Calculated properties

1. lithium niobium selenide (Li2NbSe2) [P-4m2, #115], P-4m2 order with 67% unlike pairs: r2SCAN meta-GGA volume 21.1 Å3/atom
2. intermetallic Ti3TaNb4Ru8 [P4mm, #99], +1% biaxial strain in the (100) plane: r2SCAN meta-GGA volume 15.5 Å3/atom
3. calcium bismuth hydride (Ca2BiH) [P-6m2, #187], at 6 GPa: LAK volume 31.0 Å3/atom
4. ruthenium nickel silicide (Ru3NiSi8) [Pmmm, #47]: GGA-PBEsol volume 14.2 Å3/atom
5. indium oxide fluoride [Fddd, #70]: GGA-PBEsol volume 12.6 Å3/atom [measured: volume = 12.48 Å³/atom (diffraction)]
6. RuCo2PtAl4 [Cmmm]: GGA-PBEsol volume 12.5 Å3/atom
7. neodymium manganese phosphide (Nd2Mn12P7) [P-3, #147]: GGA-PBE volume 13.2 Å3/atom
8. lead titanium manganese oxide (Pb2TiMnO6) [P4/mmm, #123]: DFT-LDA volume 11.3 Å3/atom